1. Be3MnAu3Hg [R3], +3% biaxial strain in the (0001) plane: PBEsol volume 14.4 Å³/atom
2. Zr2Au2In [P4/mbm]: BLYP volume 21.9 Å³/atom
3. CuPt-ordered InGaSb2 [R3m], +0.75% (0001) biaxial strain: PBEsol volume 31.9 Å³/atom
4. BaMo6S8 [R-3]: r2SCAN volume 20.0 Å³/atom; vs expt.: volume 19.54 Å³/atom (177 K, diffraction)